Crystal; Space group; System; Method; Remark; Result; experiment
Cs2Ag2TiTe4; P42/mcm; -; PBEsol; -; "c33 30.05 GPa; c44 12.40 GPa; Hill-averaged Poisson ratio 0.277; aggregate compressional wave velocity V_P 2.602 km/s; shear sound speed (polycrystalline) 1.444 km/s; Debye characteristic temperature from elastic data 147.5 K"; -
cubic AgLi2Sn; Fm-3m, No. 225; -; r2SCAN; -; formation energy from the elements -0.28 eV/atom; -
Pb2HfSnO6; P4/mmm; -; MACE-MPA-0 (machine-learned potential); -; c44 70.69 GPa; -
NaZnP; P4/nmm; -3% uniaxial strain along [001]; PBEsol; doubtful; static dielectric constant ε_0 17.0; -
trigonal HfSe8Zr3; P-3m1, No. 164; (0001) biaxial strain, ε = +1.6%; PBE+D3(BJ); -; out-of-plane strain normal to (0001) -0.649 %; -
corundum-type indium oxide; R-3c, No. 167; (0001) biaxial strain, ε = -1.6%; PET-MAD-S 1.6 (machine-learned potential); -; volume 12.5 Å³/atom; unstrained In2O3 (R-3c): volume = 12.61 Å³/atom (diffraction)
rhombohedral As3B4In3Sb4; R3m, No. 160; -; PBE; -; density of electronic states g(E) within roughly 0.4 eV on either side of the Fermi level 0.163 states/eV per atom; -
Ag3AsS3; R3c; -; r2SCAN; -; "unit-cell parameter a 10.71 angstrom; lattice constant c 9.152 angstrom; density 5.416 g/cm3; mean distance to the closest neighbouring atom 2.349 angstrom; minimum distance from Ag to its nearest neighbors 2.434 angstrom; longest Ag bond length in the first coordination shell 2.442 angstrom"; a = 10.79, c = 8.69 Å (proustite), density = 5.55 g/cm³ (proustite, given as specific gravity)
orthorhombic Pb4SSe2Te; Pmmm, No. 47; -; PBEsol; -; "unit-cell parameter a 4.322 angstrom; cell length b 6.178 angstrom; lattice constant c 8.670 angstrom; density 8.222 g/cm3; mean distance to the closest neighbouring atom 3.016 angstrom"; -
orthorhombic Ta2O5 (tantalum pentoxide); Pmm2, No. 25; at a pressure of 5 GPa; PBE; -; calculated energy band gap 2.23 eV; Ta2O5 (phase not stated): band gap = 4.0 eV (n-type)
orthorhombic AlGaN4Sc2; Imm2, No. 44; -; HSE06; -; calculated energy band gap 1.87 eV; -
cubic Ba2O6OsPb; Fm-3m, No. 225; at a pressure of 3 GPa; PET-OMat-S (machine-learned potential); -; volume 16.1 Å³/atom; -
trigonal Al2InN4Sc; P3m1, No. 156; -; r2SCAN; -; calculated energy band gap 2.10 eV; -
SrAg4AsSb; R3m; -; PET-OMAD-S (machine-learned potential); -; "c44 11.44 GPa; Hill-averaged Poisson ratio 0.405; aggregate compressional wave velocity V_P 3.136 km/s; shear sound speed (polycrystalline) 1.254 km/s; Debye characteristic temperature from elastic data 152.7 K"; -
rhombohedral Co3Li2NiO8; R3m, No. 160; -; PBE; -; net spin moment 0.06 μ_B/atom; -
trigonal CdHgSSe; P3m1, No. 156; -; optB88-vdW; -; wavenumber of the lowest-lying optical phonon at the Brillouin zone centre (negative if imaginary) 26.40 1/cm; -
hexagonal Ag3In3Mg2; P-6m2, No. 187; -; PET-OMat-S (machine-learned potential); -; "Hill shear modulus 14.01 GPa; E_VRH 38.48 GPa; c11 57.07 GPa; c12 39.92 GPa; c13 45.86 GPa; c33 98.58 GPa"; -
monoclinic NiSi4Ti2W; Pm, No. 6; (100) biaxial strain, ε = -2%; PBEsol; -; volume 13.5 Å³/atom; -
monoclinic Al3GaO6; Pm, No. 6; (001) biaxial strain, ε = +0.8%; PBEsol; -; "longest O bond length in the first coordination shell 2.034 angstrom; out-of-plane strain normal to (001) -0.451 %"; -
tetragonal Be12Pt; I4/mmm, No. 139; +1.5% uniaxial strain parallel to [001]; CHGNet 0.3.0 (machine-learned potential); -; volume 8.5 Å³/atom; -
h-boron nitride; -; -3% equibiaxial strain in (0001), other strain components zero; LDA; -; "E(ε) − E(0) 61.28 meV/atom; mean in-plane normal stress in the tension-positive convention -40.93 GPa"; -
cubic MnSe (manganese selenide); Fm-3m, No. 225; -; LDA; -; "mean Fermi speed 5.398 10⁵ m/s; spin polarisation near the Fermi level -34.09 %; maximum local spin moment 3.622 μB"; -
zinc blende gallium nitride; F-43m, No. 216; -; PBE; -; calculated energy band gap 1.77 eV; band gap = 3.3 eV (cubic)
orthorhombic CaCdZn; Ima2, No. 46; -; PET-OMAD-S (machine-learned potential); -; volume 22.7 Å³/atom; -
Al2NP; P-6m2; -; MACE-MPA-0 (machine-learned potential); doubtful: it includes the strain energy of another functional's geometry; formation energy from the elements -0.09 eV/atom; -
tetragonal N3W2Zr; I4/mmm, No. 139; cell parameters taken from ZrTi2N3; PBEsol; -; density of electronic states g(E) within roughly 0.2 eV on either side of the Fermi level 0.499 states/eV per atom; -
tetragonal N2SrTi; P4/nmm, No. 129; -; PBEsol; -; calculated lowest direct band-gap energy E_dir 0.699 eV; band gap = 1.63 eV (polycrystal, optical absorption edge)
trigonal As2CaMn2; P-3m1, No. 164; (0001) biaxial strain, ε = -1%; rSCAN; -; maximum local spin moment 3.998 μB; -
tetragonal CdTi2; I4/mmm, No. 139; -; PBE; -; wavenumber of the lowest-lying optical phonon at the Brillouin zone centre (negative if imaginary) 99.85 1/cm; -
rhombohedral Ti3Zr2; R-3m, No. 166; -; EAM (force field); without LO-TO splitting; maximum zone-center phonon frequency (no LO-TO splitting) 239 1/cm; -
Cd3SSe2; I-4m2; -; r2SCAN; -; wavenumber of the lowest-lying optical phonon at the Brillouin zone centre (negative if imaginary) 40.16 1/cm; -
monoclinic Ba3CaF16Mn4; Cm, No. 8; -; PBE+U; -; net spin moment 0.00 μ_B/atom; -